Calculated properties

Formula	Symmetry	System	Method	Remark	Result	lab value
CuF3	C2/m	-	HSE06+D3(BJ)	without LO-TO splitting	top optical phonon 528 cm-1	-
Ag2BrI	P42cm	-	r2SCAN+D3(BJ)	-	volume 31 Å³/atom	-
Pb4S2SeTe	I-42m	-	M06-SX	-	computed smallest direct gap 0.972 eV; hole mass (harmonic mean over directions) 0.512 m_e	-
LaPdGe$_2$Si	I4mm, No. 107	-2% biaxial strain in the (100) plane	MACE-MPA-0 (machine-learned potential)	-	volume 20 Å³/atom	-
CaSrSTe	R3m, No. 160	-	optB88-vdW	-	energy of formation -2.2 eV/atom	-
RbKPdBr$_2$Cl$_2$	P2/m, No. 10	-	DD-r2SCANH	-	computed band gap 4.7 eV	-
LaCuS$_2$	R$\bar{3}$m, No. 166	-	vdW-DF3-opt2	-	volume 29 Å³/atom	LaCuS2 (P21/c): volume 20.70 Å³/atom (diffraction)
MgCuGa	I4mm, No. 107	-	DFT-LDA	-	density of states within about 0.2 eV of the Fermi level 0.291 states/eV per atom; mean Fermi velocity 10.39 10⁵ m/s	-
HfOsCoGa	F$\bar{4}$3m, No. 216	on the lattice of HfFeCoGa	HSE	-	density of states within about 0.2 eV of the Fermi level 0.096 states/eV per atom; largest spin moment on one atom 0.683 μB	-
Si$_2$Te$_3$	P$\bar{3}$1m, No. 162	-	DFT-LDA	-	elastic constant C33 36.81 GPa; elastic constant C44 7.56 GPa; highest zone-centre vibration of the computed cell 494.9 cm⁻¹; Poisson's ratio (Hill average) 0.317	-
Ir2PtNi	I-4m2	-0.75% biaxial strain in the (001) plane	GGA-PBEsol	-	volume 13 Å³/atom	-
LaRhP	I4$_1$md, No. 109	-	HSE	-	energy of formation -1.5 eV/atom	-
FrRbK2OCl2	I4mm	-	GGA-PBEsol	-	volume 32 Å³/atom	-
CdTiN$_2$	R$\bar{3}$m, No. 166	-	DFT-LDA	-	shear modulus (Hill average) 76.78 GPa; Young's modulus (Hill average) 206.7 GPa; elastic constant C11 416.3 GPa; elastic constant C12 134.6 GPa; elastic constant C13 138.2 GPa	-
Cs$_2$Na$_2$Mg$_4$AsP$_3$	I4mm, No. 107	-	GGA-PBEsol	-	mean electron mass 0.17 m_e	-
Ti$_3$TaNb$_2$W$_3$Al$_3$	Imm2, No. 44	+2% biaxial strain in the (001) plane, other dimensions held	DFT-LDA	-	computed band gap 0.0 eV	-
Ir$_4$As$_4$TeSe$_3$	R3, No. 146	-	HSE	-	computed band gap 1.9 eV	-
Sr$_2$Au$_3$Ge	R$\bar{3}$m, No. 166	-0.75% biaxial strain in the (0001) plane	MACE-MPA-0 (machine-learned potential)	-	energy relative to the unstrained cell 0.512 meV/atom; mean in-plane stress, positive in tension -0.469 GPa	-
Ti2MoAlC2	P63mc	-	WC	-	density of states within about 0.4 eV of the Fermi level 0.356 states/eV per atom	-
FeAl	Pm-3m	-	r²SCAN	without LO-TO splitting	top optical phonon 365 cm-1	-
MgGa$_2$Te$_4$	P$\bar{4}$2m, No. 111	-	r²SCAN	-	lattice constant a 5.991 Å; lattice constant c 6.332 Å; density 4.925 g/cm³; mean distance to the nearest neighbour 2.674 Å	-
4Hb-TaS$_2$	P6$_3$/mmc, No. 194	-	r2SCAN+D3(BJ)	without LO-TO splitting	top optical phonon 400 cm-1	TaS2 (2H, P63/mmc): highest zone-centre phonon 404 cm⁻¹ (single crystal, 300 K, Raman spectroscopy)
TiNbSi4	P-1	-	GGA-PBEsol	-	volume 14 Å³/atom	-
antifluorite Mg$_2$C	-	+0.75% biaxial strain in the (110) plane	GGA-PBEsol	-	lowest optical phonon at the zone centre (negative if imaginary) 365.4 cm⁻¹; mean electronic relative permittivity 8.917; long-wavelength refractive index (mean over directions) 2.986	-
Mo$_4$AlSiN$_2$	P$\bar{6}$m2, No. 187	-	r2SCAN+rVV10	-	density of states within about 0.2 eV of the Fermi level 0.822 states/eV per atom	-
Cu3Au-type TiPt$_3$	-	at 4 GPa	PET-OMat-S (machine-learned potential)	-	volume 15 Å³/atom	TiPt3 (Pm-3m) at ambient pressure: volume 14.80 Å³/atom (diffraction)
rhombohedral GeS2Zn	No. 160	-	DFT-LDA	-	volume 20 Å³/atom	-
SrMgGa3	I-4m2	-	SevenNet-0 (machine-learned potential)	-	energy of formation -0.4 eV/atom	-
CrCo$_3$Ni	Cm, No. 8	-	GGA-PBEsol	doubtful	net moment 0.6 μB/atom	-
Mg2Cd3S5	R3m	+1.5% biaxial strain in the (0001) plane, other dimensions held	GGA-PBEsol	without LO-TO splitting	top optical phonon 371 cm-1	-
BaMg$_2$As$_2$O$_8$	R$\bar{3}$, No. 148	-	N12	-	mean electron mass 0.48 m_e	-
VIr	P2$_1$/m, No. 11	on the lattice of NbIr	GGA-PBEsol	doubtful	phonon-limited resistivity at 300 K 92 μΩ cm	-